First-principles data

Zr4Si7 in P-4m2, (115) surface | DFT (r2SCAN) | WF: 4.2 eV
tetragonal sodium zinc antimonide (NaZnSb) in P4/nmm, no. 129 | hybrid DFT (HSE06) (remark: without scattering by electrons) | phonon thermal conductivity along a at 300 K from the BTE with HSE06 force constants: 2.14 W m⁻¹ K⁻¹ | HSE06 phonon thermal conductivity in the b direction at 300 K from Boltzmann transport theory: 2.14 W m⁻¹ K⁻¹ | HSE06 κph(300 K) along the crystallographic c axis from the Peierls–Boltzmann equation: 0.91 W m⁻¹ K⁻¹ | mean lattice contribution to the thermal conductivity at 300 K with all elements monoisotopic (Boltzmann equation, HSE06): 1.73 W m⁻¹ K⁻¹ | HSE06 BTE lattice thermal conductivity κL in the best-conducting direction at 300 K: 2.14 W m⁻¹ K⁻¹ [expt.: thermal conductivity 1.5 W/(m K) (polycrystal, 100% dense, 295 K, less the electrons' part, total less Wiedemann-Franz part)]
tetragonal Ga2 Mg1 N4 Sn1 in I-42m, no. 121 | DFT (r2SCAN) | bulk modulus: 163 GPa
hexagonal B1 Be1 Ta1 in P63/mmc, no. 194, spin-orbit: if heavy | Ziman's formula (on r²SCAN's electron-phonon coupling, with PBEsol's spin-orbit correction) | phonon-limited TCR at 300 K (r2SCAN, including any SOC correction): 0.465 % per K
monoclinic silicon disulfide (SiS2) in P21/c, no. 14 | r²SCAN+rVV10 | bulk modulus: 19 GPa
tetragonal Ag2 Ge1 Mg1 Te4 in I-42m, no. 121, temperature: 300 | Boltzmann equation in r²SCAN | κl,avg (300 K, phonon BTE, r2SCAN): 1.11 W m⁻¹ K⁻¹ | lattice contribution to the thermal conductivity along the least conducting axis at 300 K, calculated by solving the BTE with the r²SCAN functional: 0.88 W m⁻¹ K⁻¹ | ratio of κL in the most conductive direction to that in the least conductive at 300 K (Boltzmann transport, r²SCAN): 1.40 | mean relative spectral width of the phonon modes at 300 K from Boltzmann transport theory at the r²SCAN level: 4.29 % | relative coherence contribution to the lattice thermal conductivity at 300 K (BTE, r2SCAN): 8.68 %
trigonal Mg2 O3 V1 in P-3m1, no. 164, temperature: 300 | Boltzmann equation in PET-OMat, on a structure that the potential relaxed and DFT didn't | direction-averaged lattice thermal conductivity at 300 K from the phonon BTE with a machine-learning interatomic potential: 19.32 W m⁻¹ K⁻¹ | largest eigenvalue of the κl tensor at 300 K (MLIP + BTE): 21.36 W m⁻¹ K⁻¹ | lattice thermal conductivity along the least conductive direction at 300 K (BTE, machine-learned potential): 15.25 W m⁻¹ K⁻¹ | κph anisotropy ratio (max/min, 300 K, MLFF + BTE): 1.40 | average isotopically pure lattice thermal conductivity at 300 K (BTE, machine-learning potential): 20.21 W m⁻¹ K⁻¹ | avg. phonon linewidth/frequency (300 K, BTE, ML potential): 0.97 %
monoclinic Ca2 O6 V1 W1 in P21/c, no. 14 | r²SCAN+U | E_form: -2.8 eV per atom
cubic Ca1 Li16 Na6 P8 in Fm-3m, no. 225 | r²SCAN+rVV10 | volume per atom: 15 Å^3/atom
rhombohedral In3 Se4 in R-3m, no. 166 | optB86b-vdW | theoretical density: 6.16 g/cm³ | energy above the lowest-energy combination of other phases: -14 meV/atom | DOS(EF): 0.16 per eV per atom
TaNb3B4O16 in P-4m2 | hybrid DFT (HSE06) | calculated Eg (with SOC): 4.44 eV | theoretical density: 5.98 g/cm³ | energy above the lowest-energy combination of other phases: 0 meV/atom
monoclinic Gd1 K1 Na1 S4 Sc1 in P2/m, no. 10, gap: own, wavelength: 193, period: 100, width: 30, height: 150 | r²SCAN with the gap of VASP's r²SCAN, with independent particles | refractive index n of the film at 193 nm: 2.03 | imaginary refractive index k of the film at 193 nm: 1.28
CaLa2PdAu5In3 in I-4m2 | r²SCAN, from the optical spectrum | free-carrier plasma frequency ωp: 4.87 eV
Ba3GaN3 in P21/c, temperature: 900, bands: hse06, carriers: electrons, doping: 19 | perturbation theory (r²SCAN) | electronic relative permittivity εel provided to AMSET: 7.2
orthorhombic Ge1 O5 Rb1 Sb1 in Pna21, no. 33 | G₀W₀@r²SCAN (with r²SCAN's spin-orbit coupling added) | calculated smallest direct gap from G0W0 with spin-orbit coupling: 5.27 eV | calculated minimum direct gap minus fundamental gap from G0W0 with spin-orbit coupling: 0.00 eV
rhombohedral B4 N1 Sc2 Ti1 in R-3m, no. 166 | DFT (r2SCAN) | theoretical density: 4.14 g/cm³ | energy above the lowest-energy combination of other phases: 42 meV/atom | cohesive energy (E_coh): 6.55 eV per atom | DOS(EF): 0.25 per eV per atom
IrV7O16 in Cmmm, gap: HSE06, wavelength: 365, period: 100, width: 30, height: 250 | Meep, on r²SCAN+U | wire grid polarizer contrast ratio at 365 nm: 31.9 dB | wire-grid transmission for the passed polarisation at 365 nm: 59 %
tetragonal Co2 I2 N5 Te1 Ti10 in P-4m2, no. 115, wavelength: 555, thickness: 200 | r²SCAN, for the best-conducting or the mean polarisation (remark: above a zero of ε1 at 1.86 eV that is too damped to count) | ħω_p of the lowest plasmon (most conductive polarisation or polarisation average): 13.96 eV
orthorhombic Ge1 In1 P1 Si1 in Pmn21, no. 31 | r²SCAN+rVV10 | volume per atom: 23 Å^3/atom
cubic hafnium(IV) nitride, temperature: 300, carriers: electrons, doping: 19 | AMSET in r²SCAN | AMSET electron drift mobility at T = 300 K: 304 cm²/Vs | Seebeck coefficient calculated with AMSET at 300 K and an electron concentration of 10¹⁹ cm⁻³: -191 μV/K | peak n-type thermoelectric power factor S²σ at 300 K from AMSET: 17.0 μW/(cm K²)
rhombohedral Al1 N5 Ti4 in R-3m, no. 166 | DFT (r2SCAN) | shear modulus: 200 GPa | Young's modulus: 488 GPa
orthorhombic O6 Pt2 Ti1 in Pnnm, no. 58 | r²SCAN+U | κph,a (300 K, r2SCAN+U BTE): 13.38 W m⁻¹ K⁻¹ | b-axis lattice thermal conductivity κl at T = 300 K from Boltzmann transport theory at the r²SCAN+U level: 16.69 W m⁻¹ K⁻¹ | lattice thermal conductivity along the c axis at 300 K (BTE, r2SCAN+U): 40.80 W m⁻¹ K⁻¹ | lattice thermal conductivity along the most conductive direction at 300 K (BTE, r2SCAN+U): 40.80 W m⁻¹ K⁻¹ | Λ50 (r2SCAN+U phonon BTE, 300 K): 71.8 nm | κl,avg (300 K, isotopically pure, BTE, r²SCAN+U): 23.78 W m⁻¹ K⁻¹
triclinic Ca1 K1 O4 V1 in P-1, no. 2, NSP calculation | hybrid DFT (HSE06) | E_form: -2.7 eV per atom
CsLuHgTe3 in Cmcm | HSEsol, of the electrons alone, at long wavelengths | refractive index anisotropy (Δn): 0.528 | refr. index: 2.564
orthorhombic Ca2 O7 Sn1 Te1 in Imma, no. 74 | hybrid DFT (HSE06) | E_form: -2.1 eV per atom
tetragonal Ga4 Ge1 O4(1 0 0) surface in I-4, no. 82 | DFT (r2SCAN) | ionization potential (IP): 5.4 eV
NbAl3B8 in P6/mmm | linear response in r²SCAN | dimensionless e-ph coupling constant: 0.50
ScAl7N8 in Cm | DFT (r2SCAN) | shear modulus: 109 GPa | Young's modulus: 276 GPa
rhombohedral As1 Pt4 Te2 in R3m, no. 160 | DFT (PBEsol) | smallest principal value of the phonon-limited resistivity tensor at 300 K with spin-orbit coupling (SOC): 20.37 μΩ cm | electrical resistivity anisotropy ratio (max/min) including spin-orbit coupling: 10.26 | phonon-limited resistivity at 77 K from the Ziman formula, including spin-orbit coupling: 6.03 μΩ cm | phonon-limited (1/ρ)(dρ/dT) at T = 300 K (with SOC): 0.345 % per K | Drude scattering time τ at 300 K (with SOC): 9.7 fs | unscreened plasma energy ħω_p (PBEsol, spin-orbit interaction included): 4.16 eV
rhombohedral BiAlO3 in R3c | r²SCAN, of the electrons alone, at long wavelengths | refractive index anisotropy (Δn): 0.061 | refr. index: 2.338
rhombohedral Co3 Cu1 Ni3 Si14 in R3, no. 146 | DFT (r2SCAN) | bulk modulus: 176 GPa
HfZrN2 in P4/mmm, wavelength: 633, thickness: 10 | DFT (r2SCAN) | CIELAB red–green component: -2 | yellowness (b*): 7 | C* (CIE L*C*h): 7 | α_sol (flat surface): 9 % | T_vis (daylight, 10 nm thick film): 63 % | spectral bandwidth of optical hyperbolicity: 0.00 eV